Calculated properties

At the r²SCAN+rVV10 level, Cu3InSnSe5 [P1] shows a magnetic moment of 0.00 μB/atom.
At the r²SCAN level, ThCo4B [P6/mmm] shows a formation energy of -0.20 eV/atom.
According to r²SCAN+rVV10, LuAgOSe [R-3m] has a volume of 17.7 Å³/atom.
According to r²SCAN, TbGa$_2$ [P6/mmm] has a bulk modulus of 83 GPa.
According to GGA-PBE, Hf$_3$O$_4$NCl [P-3m1] has a density of 8.68 g/cm³, an energy above competing phases of 80 meV/atom and a cohesive energy of 7.11 eV/atom.
At the PBEsol+DMFT at 600 K, paramagnetic level, CdCl2-type NiI$_2$ (double counting: following, kelvin: 600) shows a gap of the paramagnet by DMFT of 3.3 eV, a paramagnet's largest lasting local moment along one axis by DMFT of 1.8 μB and a largest instantaneous local moment along one axis by DMFT of 1.89 μB. As measured, NiI2 (R-3m) has an optical gap of 1.58 eV (assuming an indirect gap, at 7 K, from a Tauc plot of photocurrent, on a thick exfoliated flake).
At the GGA-PBE level, Cr$_3$N$_2$H [R-3m] shows a largest atomic moment of 0.46 μB, a magnetisation of 0.00 T, a size of the spin polarisation at Fermi level of 0.0 % and a lead of parallel spins over the best other order of -1 meV per magnetic atom.
According to HSE06+D3, NaNbSe$_2$ [P6$_3$/mmc] has a magnetic moment of 0.00 μB/atom.
According to r²SCAN, AlReO$_4$ [P2/c] has a density of 8.06 g/cm³, an energy above competing phases of 74 meV/atom and a cohesive energy of 6.05 eV/atom.
At the r²SCAN level, Sr$_2$MnRuO$_6$ [P4/mmm] shows a magnetic moment of 0.00 μB/atom.
At the GGA-PBE level, Ca3Ge4B12 [P2/m] shows a bulk modulus of 94 GPa.
According to AFQMC on cohesion (against r²SCAN), CsRbO [P2/m] has a correction by AFQMC to the cohesive energy of 0.01 eV per atom.